## Bi2In2SeTe5, sheet
GGA-PBEsol results
computed band-gap energy: 0.55 eV

## InGaSe$_2$, ultrathin sheet
HSE06@PBE results
computed band-gap energy: 2.07 eV

## PbSrZr$_2$O$_6$ (space group P4/mmm), 12 GPa
HSE06@PBE results
computed band-gap energy: 4.67 eV

## KI (potassium iodide) (space group P6$_3$/mmc), 1 GPa
r²SCAN results
computed band-gap energy: 4.54 eV
measured: KI (rocksalt, Fm-3m) at ambient pressure: band gap = 6.3 eV (80 K, direct, Γ15(3/2)-Γ1 interband threshold, optical absorption)

## HfZrF$_8$ (space group P2)
PBE+D3(BJ) results
computed band-gap energy: 5.83 eV

## TaNbCo4 (space group F-43m), +1% uniaxial strain along [001]
GGA-PBE results
computed band-gap energy: 0.00 eV

## CuAu-ordered InGaSb2 (space group P-4m2), +2.4% uniaxial strain along [100], other dimensions held
MS2 results
computed band-gap energy: 0.00 eV
measured: unstrained Ga0.5In0.5Sb (alloy, F-43m): band gap = 0.34 eV

## GeSi$_5$ (space group Imm2)
HSE06@PBE results
computed band-gap energy: 1.09 eV

## SnSiO$_4$ (space group F$\bar{4}$3m)
LDA results
computed band-gap energy: 2.56 eV

## CaZnO2 (space group I41/amd)
HSE06@PBE results
computed band-gap energy: 4.18 eV

## Al$_3$PSb$_2$ (space group P3m1)
GGA-PBEsol results
remark: doubtful: the gap is so narrow that the bands may be crossed or inverted
computed band-gap energy: 0.05 eV

## Mo$_2$SSe$_3$ (space group P$\bar{6}$m2)
r²SCAN+rVV10 results
computed band-gap energy: 0.43 eV

## stishovite (silica), +1.5% [110] uniaxial strain
PBE0@PBE results
computed band-gap energy: 8.11 eV
measured: unstrained SiO2 (P42/mnm): optical gap = 8.75 eV (single crystal, 290 K, optical absorption threshold)

## ZrSnSe$_4$, ultrathin sheet, -1.6% in-plane biaxial strain
revPBE results
computed band-gap energy: 0.00 eV

## CoNiO$_4$ (space group Amm2)
LDA results
computed band-gap energy: 0.00 eV

## SrCuOS (space group Cmcm)
GGA-PBE results
computed band-gap energy: 0.00 eV

## SnSi$_2$O$_6$ (space group C2), keeping the GeSi$_2$O$_6$ lattice
r²SCAN0 results
computed band-gap energy: 6.36 eV

## SnS2, sheet
HSEsol results
computed band-gap energy: 2.65 eV

## K$_2$CuAs (space group Cmcm)
PBE0 results
computed band-gap energy: 2.38 eV

## Mg3PSb (space group P3m1), at 6 GPa
GGA-PBE results
computed band-gap energy: 0.61 eV

## Sc$_2$AlN$_3$ (space group I4/mmm)
r²SCAN results
computed band-gap energy: 0.64 eV

## Sn3GeO8 (space group Immm)
PBE+D3(BJ) results
computed band-gap energy: 0.78 eV

## Na$_3$PS$_4$ (sodium thiophosphate) (space group I$\bar{4}$3m)
LDA results
computed band-gap energy: 1.92 eV
measured: Na3PS4 (P-421c): band gap = 4.05 eV (powder, UV-vis diffuse reflectance)

## rhombohedral molybdenum disulfide
GW (G0W0 from PBE) results
computed band-gap energy: 1.11 eV